## MnBiSe$_2$I (space group C2/m, #12), hafnium incorporated on the bismuth sublattice (Hf$_{\mathrm{Bi}}$), 1 out of 6
DFT (PBEsol) results
remark: not the ground state
net spin moment of the cell: 29 μB
largest spin moment on one atom: 4.356 μB

## Rb2TaF2Br4 (space group C2/m), Te substituting for Br (site 2 of 2), 1 in 16
r2SCAN+SOC results
remark: doubtful: it includes the strain energy of another functional's geometry
substitution energy: 1.19 eV

## Ga$_4$P$_3$Sb (space group P3m1, #156), neutral vacancy on the phosphorus sublattice (V$_{\mathrm{P}}$) (site 3 of 3), supercell of 32 atoms
DFT (PBEsol) results
calculated gap between filled and empty levels: 0.000 eV

## InAl2PSb2 (space group Cm)
hybrid DFT (HSE06) results
lattice constant a: 7.402 Å
lattice constant b: 4.278 Å
lattice constant c: 10.59 Å
density: 4.388 g/cm³
mean distance to the nearest neighbour: 2.596 Å
mean distance from P to its 4 nearest neighbours: 2.550 Å

## LaRuSn$_3$(100) surface (space group I4mm, #107), film 9.5 angstroms in thickness
PET-OMat-S (machine-learned potential) results
surface energy: 0.82 J/m2

## platinum ditelluride (space group C2/m, #12), 2D sheet, 2L
DFT (LDA) results
work function: 4.66 eV
measured: PtTe2 (1T, P-3m1): work function 4.65 eV (single crystal, (001) face, ultraviolet photoelectron spectroscopy)

## ZrTiPt$_2$Si$_2$ (space group P$\bar{4}$m2, #115), neutral platinum-on-titanium antisite defect (Pt$_{\mathrm{Ti}}$), supercell of 48 atoms
hybrid DFT (HSE06) results
calculated widest gap near the Fermi level: 0.584 eV
calculated gap between filled and empty levels: 0.425 eV

## IrRhZnAl(110) surface (space group F$\bar{4}$3m, #216), film 10.5 angstroms in thickness
OFR2 results
work function: 4.77 eV